## Pt4Ge (space group P4/mbm)
PBEsol results
E$_f$: -0.26 eV/atom

## Ti$_3$Cr$_2$Ga$_3$O (space group P6$_3$/mcm, no. 193)
r²SCAN results
volume: 13.6 Å3/atom

## Tl$_4$Sb$_4$TeS$_7$ (space group P1, no. 1)
G0W0 from r²SCAN (with r²SCAN's spin-orbit coupling added) results
minimum vertical band gap from one-shot GW with spin-orbit coupling: 0.75 eV
calculated direct QP gap minus fundamental QP gap (G_0W_0, SOC included): 0.03 eV

## MnFeRuSn (space group I-4m2)
r²SCAN results
net magnetic moment μ: 0.00 μB/atom

## LuYCo$_2$C$_2$ (space group Pmmm, no. 47)
PBEsol+DMFT at 600 K with a fixed double counting, paramagnetic results
PM-state E$_{gap}$ (DMFT): 0.0 eV
effective mass enhancement from dynamical mean-field theory: 2.23
linear specific-heat coefficient γ (DMFT, per f.u.): 34.3 mJ/(mol K²)
maximum instantaneous local moment along a single axis (DMFT): 1.54 μB
largest screened local moment along one axis from paramagnetic DMFT: 0.65 μB

## Lu$_3$Fe$_2$Si$_3$ (space group Cmcm, no. 63)
PBEsol results
B$_0$: 124 GPa

## Zn$_2$ZrGeN$_4$ (space group P$\bar{3}$m1, no. 164)
r²SCAN results
calculated E$_g$: 0.10 eV

## K4LiSn2N3 (space group P212121)
r²SCAN results
volume: 28.6 Å3/atom

## ErYO$_2$(SeO$_4$) (space group P$\bar{1}$, no. 2)
r²SCAN+rVV10 results
remark: 4f moments left out
net magnetic moment μ: 0.00 μB/atom

## Y2Rh3Si5 (space group C2/c)
r²SCAN results
B$_0$: 157 GPa

## β-TeO2 (space group Pbca)
HSE06 results
calculated direct gap E$_g$^dir: 3.34 eV
experiment: optical gap 3.7 eV (optical absorption)

## MnFeO$_3$ (space group C2/c, no. 15)
r²SCAN+U results
net magnetic moment μ: 0.00 μB/atom

## SnGeO (space group P$\bar{1}$, no. 2)
r²SCAN+rVV10 results
D$_{calc}$: 5.90 g/cm³
energy relative to the most stable decomposition products: 99 meV/atom
cohesive energy of the solid: 4.34 eV/atom
total DOS at the Fermi energy: 0.09 per eV per atom

## Cd6BeNiCr16S32 (space group Cm)
r²SCAN results
highest magnetic moment on any atom: 2.87 μB
J$_s$: 0.51 T

## ReIrAl$_4$ (space group Cmmm, no. 65)
r²SCAN results
B$_0$: 196 GPa

## Na$_2$Be$_2$Ni$_7$ScAl$_{12}$O$_{36}$ (space group P3, no. 143)
r²SCAN results
B$_0$: 203 GPa

## Na$_5$BO$_4$ (space group I222, no. 23)
r²SCAN results
modulus of rigidity: 39 GPa
modulus of elasticity: 98 GPa

## Na$_2$FeAlMo$_2$O$_{10}$ (space group P$\bar{6}$m2, no. 187)
r²SCAN results
highest magnetic moment on any atom: 3.68 μB
J$_s$: 0.00 T
energy of the lowest non-ferromagnetic order relative to the ferromagnetic state: -306 meV per magnetic atom

## Ti$_2$MoTe$_4$ (space group C2/m, no. 12)
r²SCAN results
volume: 24.9 Å3/atom

## FeScGeSe$_5$ (space group Cm, no. 8)
r²SCAN+rVV10 results
volume: 25.0 Å3/atom

## V(AsO$_4$)F (space group P2$_1$2$_1$2$_1$, no. 19)
r²SCAN+U+rVV10 results
calculated direct gap E$_g$^dir: 1.19 eV

## Y$_3$Fe$_2$Si$_3$ (space group Cmcm, no. 63)
r²SCAN results
D$_{calc}$: 5.09 g/cm³
energy relative to the most stable decomposition products: 39 meV/atom
cohesive energy of the solid: 5.10 eV/atom
total DOS at the Fermi energy: 0.38 per eV per atom

## HfTi$_2$O (space group Cmmm, no. 65)
r²SCAN results
modulus of rigidity: 108 GPa
modulus of elasticity: 264 GPa

## InRhVO$_6$ (space group Pm, no. 6)
r²SCAN results
volume: 12.1 Å3/atom